Simulation summary

1. NaLi3MoO5 [P-1]: r2SCAN net magnetic moment μ 0.00 μB/atom
2. KTaSiS5 [P-1]: HSE06 theoretical direct band gap 1.64 eV
3. Gd7Ni2B4C7 [I4/mmm]: r2SCAN E_f -0.52 eV per atom
4. BeGaBS4 [I-4]: HSEsol volume per atom 15.9 A^3/atom
5. KSn [C2/c]: HSE06 theoretical direct band gap 1.29 eV
6. MnFeAlSn [I-4m2]: r2SCAN E_f -0.01 eV per atom
7. Ir2NbAl [P63/mmc]: PBE net magnetic moment μ 0.00 μB/atom
8. BaPb2I6 [R-3]: vdW-DF-cx theoretical direct band gap 2.97 eV
9. Li3MgNbO5 [P-1]: r²SCAN+U E_f -2.74 eV per atom
10. sodium trithiophosphate [Cmc21]: PBE volume per atom 21.1 A^3/atom; vs measured: volume = 20.36 Å³/atom (diffraction)
11. Li3Lu4AuO8 [Pm]: HSE06 volume per atom 12.5 A^3/atom
12. Li13Si3 [C2/m]: PBE electronic DOS g(E_F) 0.25 per eV per atom